First-principles data

DFT (PBE) gives copper substituting for cobalt in delafossite PtCoO2 (14.3% Cu-doped) (remark: doubtful) a M_tot per cell of 1.651 μ_B. DFT (r2SCAN) predicts that a neutral Ru vacancy (site 1 of 5) in Ru5Pt3 (space group Pmm2) (32-atom cell, Pt-rich) (remark: doubtful: it includes the strain energy of another functional's geometry) has a defect formation energy of 1.91 eV. DFT (r2SCAN) predicts that CdHgS2 (space group Pmn21, No. 31) has an average volume per atom of 25.8 Å³/atom. PET-OMat-S (machine-learned potential) gives Ti2MoWFe8 (space group P3m1) a ΔE_f of -0.14 eV/atom. DFT (r2SCAN) gives the IrPtGe2 (1 0 0) surface (space group Pmn21, No. 31) (7.4 Å thick layer) a mean nearest-neighbor separation of 2.435 Å, a distance between the top and bottom atomic planes of the slab of 5.732 Å and a shortest interatomic distance d_min of 2.408 Å. DFT (PBEsol) gives a neutral interstitial oxygen atom in CaHgBi (space group F-43m, No. 216) (24-site supercell) a mean density of states in a window of roughly ±0.4 eV centred on E_F of 0.471 states/eV per atom. MACE-MPA-0 (machine-learned potential) gives a neutral gallium antisite on the aluminum site in GaAlO3 (space group R3c, No. 161) (40-atom simulation cell, with respect to the elemental phases) a defect formation energy of 3.05 eV. DFT (LDA) predicts that a (0 0 1) slab of FeB (iron monoboride) (space group Pnma, No. 62) (3.9 Å thick layer) has a spin polarization near E_F of -22.76 % and a maximum atom-resolved spin moment of 2.075 μ_B. DFT (PBE) gives a film, in (100) orientation, of TaMoGe2Si2 (~8 Å thick, indexed on the ordered crystal's axes, outermost Ge replaced by C) an electron work function of 4.62 eV. DFT (LDA) gives a neutral boron vacancy in GaBP2 (space group R3m, No. 160) (28-atom supercell under +1.6% (0001) biaxial strain ({111} of the parent cubic lattice), pure-element chemical potentials) (remark: doubtful: it includes the strain energy of another functional's geometry) a defect formation energy of 1.73 eV. vdW-DF2 gives a neutral carbon vacancy (site 4 of 5) in SnSi4C5 (space group R3m, No. 160) (40-atom simulation cell, with respect to the elemental phases) (remark: doubtful: it includes the strain energy of another functional's geometry) a defect formation energy of 3.21 eV. PBEsol+D3(BJ) gives the GaAl3PAs3 (0 1 0) surface (space group Cm, No. 8) (6.0 Å thick layer) a calculated energy band gap of 0.32 eV. DFT (PBE) gives a neutral silver vacancy in YAgF4 (space group R-3m, No. 166) (24-site supercell) a M_tot per cell of 1 μ_B and a maximum atom-resolved spin moment of 0.226 μ_B. r²SCAN+rVV10 gives Hf3Ni2Si3 (space group Cmcm) a mean density of states in a window of roughly ±0.4 eV centred on E_F of 0.442 states/eV per atom. DFT (PBE) predicts that the half-Heusler TiNiSi (1 1 0) surface (9.9 Å thick layer) has a mean nearest-neighbor separation of 2.353 Å, a distance between the top and bottom atomic planes of the slab of 7.873 Å and a shortest interatomic distance d_min of 2.312 Å. DFT (r2SCAN) gives In5Al3P3Sb5 (space group Pm, No. 6) an average volume per atom of 29.2 Å³/atom. SCAN gives a neutral selenium vacancy (site 1 of 3) in NbMo3S5Se3 (space group P3m1, No. 156) (36-site supercell) a mean density of states in a window of roughly ±0.4 eV centred on E_F of 0.226 states/eV per atom. DFT (r2SCAN) gives a neutral iodine vacancy in CsGeI3 (cesium germanium iodide) (space group R3m, No. 160) (45-site supercell) an average nearest-neighbor outward relaxation at the defect site of 0.237 Å and a largest atomic shift in the host crystal of 0.381 Å. DFT (PBE) predicts that WVGe4 (space group F222, No. 22) has a cell parameter a of 4.836 Å, a b-axis length of 8.725 Å, a unit-cell parameter c of 8.740 Å, a ρ of 9.462 g/cm^3, a mean nearest-neighbor separation of 2.588 Å and a mean nearest-neighbour (NN) distance of tungsten for a coordination number of 10 of 2.760 Å. DFT (PBEsol) gives a neutral aluminum antisite on the yttrium site in YAlO3 (yttrium orthoaluminate) (space group Imma, No. 74) (40-atom simulation cell, with respect to the elemental phases) a defect formation energy of 3.63 eV. DFT (r2SCAN) gives a neutral mercury antisite on the magnesium site in MgCdHgSe3 (space group P3m1, No. 156) (24-site supercell) an average nearest-neighbor outward relaxation at the defect site of 0.095 Å and a largest atomic shift in the host crystal of 0.133 Å. DFT (PBE) gives Sn3SiO8 (space group Cmmm, No. 65) a cell parameter a of 6.607 Å, a b-axis length of 6.621 Å and a unit-cell parameter c of 6.233 Å. DFT (PBE) predicts that Hf3VO8 (space group Cm, No. 8) has a magnetic moment per atom of 0.08 μB/atom. DFT (PBE) predicts that the L12 Pd3Au (1 1 1) surface (6.8 Å thick layer) (remark: doubtful: it includes the strain energy of another functional's geometry) has a surface energy γ of 1.15 J/m². mBJ predicts that cobalt substituting for lithium in KLiTe (space group P4/nmm, No. 129) (doped with 25% cobalt and biaxially strained by +1.5% in the (001) plane) has a M_tot per cell of 2 μ_B and a maximum atom-resolved spin moment of 1.932 μ_B. EAM (force field) predicts that a (1 0 1) slab of tetrataenite (NiFe) (6.1 Å thick layer) has a surface energy γ of 1.76 J/m². DFT (PBE) gives a neutral lithium vacancy (site 1 of 6) in Li7Pb2 (space group Cmmm, No. 65) (36-site supercell) a mean density of states in a window of roughly ±0.4 eV centred on E_F of 0.212 states/eV per atom. Experiment gives bulk SnO2 (P42/mnm) a band gap of 3.6 eV (300 K, optical). DFT (LDA) gives the tetragonal rutile tin dioxide (1 0 0) surface (9.5 Å thick layer) a calculated energy band gap of 1.39 eV. hybrid DFT (HSE06) predicts that LiScO2 (space group P41212) has a calculated minimum direct band gap of 5.761 eV. PBE+D3(BJ) gives an isolated sheet of Sn3S5Se (space group Cm, No. 8) (1 layer thick) a cleavage energy of 0.32 J/m². DFT (PBEsol) predicts that the Sn2GeSi (11-20) surface (space group R3m, No. 160) (6.4 Å film with H-terminated surfaces) has an E_vac − E_VBM of 4.72 eV. PET-OMat-S (machine-learned potential) gives NaYAgIn (space group P4mm, No. 99) (remark: without LO-TO splitting) a highest phonon wavenumber at q = 0 (without LO–TO splitting) of 157 cm-1.